According to PBE, CuAu-ordered GaAs$_{0.5}$P$_{0.5}$ (biaxially strained by +2% in the (001) plane) has a calculated band gap of 0.54 eV. Measurements on unstrained GaAs0.5P0.5 (alloy, F-43m) find a band gap of 2.0 eV (300 K).
According to rSCAN, TiTaNbN$_{3}$ (space group C2, monoclinic) has a calculated band gap of 0.00 eV.
According to PBE, CoNiB$_{2}$ (space group P2$_{1}$/m, monoclinic) (-0.8% axial strain in the [001] direction) has a calculated band gap of 0.00 eV.
According to GW (G₀W₀@PBE), KYS2 (space group R-3m) has a calculated band gap of 3.85 eV. As measured, KYS2 (R-3m) has a band gap of 4.01 eV (doped, band edge in photoluminescence excitation).
At the r2SCAN level, TaNbW2C2N2 (space group #25) (biaxially strained by +4.5% in the (001) plane, cell otherwise fixed) shows a calculated band gap of 0.00 eV.
According to PBE, Cu$_{2}$MnPbTe$_{4}$ (space group I$\bar{4}$2m, tetragonal) (at 4 gigapascals) has a calculated band gap of 0.00 eV.
At the revPBE level, wurtzite CdS (space group P63mc) shows a calculated band gap of 1.26 eV. In the lab, it shows a band gap of 2.4 eV (greenockite).
At the HSE06@PBE level, HfSiC2 (space group P3m1) (P3m1 order with 12% unlike pairs) shows a calculated band gap of 1.47 eV.